First-principles data

Experiment gives ZnCO3 (R-3c) a volume of 9.39 Å³/atom (diffraction). Calculations on calcite-type ZnCO₃ with PET-MAD-S 1.6 (machine-learned potential) yield a cell volume per atom of 9.3 Å^3/atom.
With PBE, we obtain for rock-salt HfC [Fm-3m, No. 225] (under an applied pressure of 16 GPa) a density of electronic states g(E) within roughly 0.2 eV on either side of the Fermi level of 0.136 states/eV per atom.
In experiments on unstrained YSe (Fm-3m), the volume is 23.19 Å³/atom (diffraction). Calculations on rock-salt YSe (biaxially strained by -2% in the (001) plane) with r²SCAN yield a cell volume per atom of 23.0 Å^3/atom.
With PBE, we obtain for tetragonal Pt₂Si a density of electronic states g(E) within roughly 0.2 eV on either side of the Fermi level of 0.255 states/eV per atom and a mean Fermi speed of 10.44 10⁵ m/s.